First-principles data

NaInS2 (R3m) was studied in PET-OMat-S (machine-learned potential), where its bulk modulus equals 46 GPa.

Within DSH, CaAl2O4 (No. 11) (+1.6% biaxial strain parallel to (001)) is found to have a theoretical smallest direct gap of 8.720 eV.

Within PBEsol, SrNiRuGe2 (No. 119) is found to have a density of states within about 0.2 eV of the Fermi level of 0.381 states/eV per atom, a shear modulus (Hill average) of 57.42 GPa, a Young's modulus (Hill average) of 142.0 GPa, an elastic constant C11 of 180.4 GPa, an elastic constant C12 of 73.02 GPa and an elastic constant C13 of 60.11 GPa.

Within PBEsol, Mn4ZnGa3Ge4 (No. 38) is found to have an energy of formation of -0.14 eV/atom.

Al2In2PAsSb2 (No. 42) (ε_[100] = +2%, uniaxial) was studied in r2SCAN, where its lowest optical phonon at the zone centre (negative if imaginary) equals 64.47 cm⁻¹.

Within HSE06, MgHgS2 (No. 166) is found to have a lattice constant a of 3.967 Å, a lattice constant c of 21.45 Å, a density of 4.926 g/cm³, a mean distance to the nearest neighbour of 2.391 Å, a shortest distance from S to its first shell of neighbours of 2.317 Å and a longest distance from S to its first shell of neighbours of 2.613 Å.

BeSe (No. 136) (ε_[001] = +1%, uniaxial) was studied in r2SCAN, where its mean transverse strain equals -0.260 %.

Within GFN1-xTB (tight binding), W4S6TeSe (No. 8) (remark: doubtful: it relaxed to a cell whose proportions differ from the given one's by over 8%) is found to have a bulk modulus of 77 GPa.

Within PET-OMat-S+D3(BJ) (machine-learned potential), NaBeAs (No. 187) is found to have an energy of formation of -0.35 eV/atom.

KBiSeTe (No. 160) was studied in PBEsol, where its shear modulus (Hill average) equals 17.61 GPa, its Young's modulus (Hill average) equals 44.43 GPa, its elastic constant C11 equals 59.47 GPa, its elastic constant C12 equals 16.99 GPa and its elastic constant C13 equals 20.34 GPa.

LaCuPt2Zn2 (No. 66) was studied in r2SCAN, where its density equals 11.49 g/cm³, its mean distance to the nearest neighbour equals 2.653 Å, its lattice constant a equals 5.311 Å, its lattice constant b equals 9.703 Å, its lattice constant c equals 8.111 Å and its mean distance from Cu to its 8 nearest neighbours equals 2.626 Å.

Fe2CoGe (No. 12) was studied in LDA, where its net moment equals 1.30 μB/atom. Measurements on Fe2CoGe (F-43m) find a saturation moment per atom of 1.35 μB (polycrystal, 5 K, SQUID magnetometry at 5 T).

Sc2P (P4/nmm) was studied in optB86b-vdW, where its volume equals 18.2 Å³/atom.

Ta3Nb3Ir2 (No. 25) was studied in LAK, where its density of states within about 0.2 eV of the Fermi level equals 0.381 states/eV per atom.

Within SOGGA11, Sn2SiGe2 (Imm2) is found to have a theoretical band gap of 0.00 eV.

Within PBEsol, FeNi2HgN (No. 123) is found to have a density of states within about 0.4 eV of the Fermi level of 0.898 states/eV per atom, a spin polarisation near the Fermi level of -27.86 % and a largest spin moment on one atom of 2.011 μB.

Cd3Zn2SeS3Te (No. 8) was studied in optB88-vdW (remark: doubtful: it includes the strain energy of another functional's geometry), where its energy of formation equals -0.67 eV/atom.

Within HSE06, CdGeP2 chalcopyrite (ε_[001] = -0.5%, uniaxial) is found to have a volume of 22.5 Å³/atom. In experiments on unstrained CdGeP2 (I-42d), the volume is 22.15 Å³/atom (diffraction).

HgCd3S3Se (R3m) was studied in PBEsol, where its bulk modulus equals 58 GPa.

ScGaAl2N4 (No. 111) was studied in MACE-MPA-0 (machine-learned potential), where its energy of formation equals -1.20 eV/atom.

2H-WS2 (P63/mmc) was studied in rev-vdW-DF2 (remark: without LO-TO splitting), where its top optical phonon equals 432 cm-1. Experimentally, it has a highest zone-centre phonon of 438.3 cm⁻¹ (powder, 300 K, infrared reflectance).

Within PBEsol+DMFT, Ti6In2CN (No. 225) is found to have a largest lasting moment of a d shell in the paramagnet of 0.176 μB, a largest instantaneous moment of a d shell of 1.618 μB and a mass enhancement of the quasiparticles of 1.305.

Within PET-OMat-S (machine-learned potential), RuPt (R-3m) (remark: without LO-TO splitting) is found to have a top optical phonon of 250 cm-1.

TiGe (No. 187) was studied in r2SCAN+rVV10, where its net moment equals 0.50 μB/atom.